Task: estimate the r²SCAN+rVV10 result for CsLiCrTe3 (space group P2_1/m).
Answer: minimum lithium–tellurium bond distance d_min 2.68 Å, minimum chromium–tellurium bond distance d_min 2.73 Å and minimum cesium–tellurium bond distance d_min 3.76 Å

Task: estimate the DFT (r2SCAN) result for CsCl-type YbRu.
Answer: modulus of elasticity in shear 48.1 GPa, Young's modulus 127 GPa, Poisson's ratio 0.32, crystallographic density Dx 12.3 g/cm³, bulk modulus (K) 118 GPa and universal anisotropy 0.21

In experiments on YCo3Ga2 (P6/mmm), the volume is 15.18 Å³/atom (diffraction).
Q: What does DFT (r2SCAN) give for YCo3Ga2 (space group P-62m)?
A: The volume is 15.0 A^3/atom.

Task: estimate the r²SCAN+rVV10 shifted to the HSE06 gap result for RbGeNbS5 (space group P-1).
Answer: theoretical E_onset − Eg 0.00 eV, direct optical absorption onset E_onset at 10 μm⁻¹ 1.77 eV, 589 nm absorption coefficient due to k-conserving transitions 9.7 per μm and theoretical maximum power conversion efficiency of a 0.5 μm thick solar cell from direct absorption 31.3 %

Q: What does DFT (r2SCAN) give for Ba2P2TeO9 (space group P-1)?
A: The elastic stiffness constant C44 is 33.0 GPa, the elastic stiffness constant C55 is 30.5 GPa, the elastic stiffness constant C66 is 15.7 GPa, the elastic stiffness constant C14 is 6.3 GPa, the elastic stiffness constant C15 is 0.4 GPa and the elastic stiffness constant C16 is -0.4 GPa.

Q: What does DFT (r2SCAN) give for Ba2BiCmO6 (space group P2_1/c)?
A: The absolute local spin moment on curium including SOC is 6.05 μB.

Q: What does r²SCAN+rVV10 give for SrSn3S4 (space group Pm)?
A: The electron DOS mass mde is 0.53 m0, the electron effective density of states (Nc) at room temperature is 9.6e+18 cm^-3, the energy offset of the second conduction band from the first is 0.82 eV, the effective hole mass is 0.49 m0, the mdh* is 0.90 m0 and the effective valence band density of states (300 K) is 2.1e+19 cm^-3.

Q: What does DFT (r2SCAN) give for Sr2Ru5Ga9 (space group I4/mmm)?
A: The minimum ruthenium–gallium bond distance d_min is 2.42 Å, the Ga–Ga nearest-neighbor distance is 2.58 Å and the minimum strontium–gallium bond distance d_min is 3.06 Å.